Calculated properties

We ran r2SCAN meta-GGA on Ho3Tl5 (space group Cmcm) and found that its enthalpy of formation is -0.39 eV/atom. When ZrTa2C2 (space group Immm) is calculated with r2SCAN+rVV10, the enthalpy of formation is -0.79 eV/atom. When CuMg2GaS4 (space group I-42m) is calculated with r2SCAN meta-GGA, the enthalpy of formation is -1.16 eV/atom. When In5As3S3 (space group Pmm2) is calculated with r2SCAN meta-GGA, the enthalpy of formation is -0.52 eV/atom. When manganese fluorosilicate (MnSiF6) (space group R-3) is calculated with r2SCAN+U, the enthalpy of formation is -3.29 eV/atom. When Ba15YbHf16O48 (space group Cm) is calculated with r2SCAN0, the enthalpy of formation is -3.69 eV/atom. When Sr6Ru3O14 (space group P3) is calculated with r2SCAN meta-GGA, the enthalpy of formation is -2.17 eV/atom. We ran revTPSS on FeCo5 (space group P-3m1) and found that its enthalpy of formation is 0.02 eV/atom. We ran HSEsol on Mg2SeS (space group R-3m) and found that its enthalpy of formation is -1.52 eV/atom. When M-yttrium tantalate is calculated with r2SCAN meta-GGA, the enthalpy of formation is -3.56 eV/atom. When it is measured, the formation enthalpy is -2067 kJ/mol (powder, 298 K, oxide melt solution calorimetry). We ran r2SCAN+rVV10 on MgCd3S4 (space group Pmn21) and found that its enthalpy of formation is -1.00 eV/atom. When ZnGa2SnAs4 (space group I-42m) is calculated with r2SCAN+rVV10, the enthalpy of formation is -0.34 eV/atom.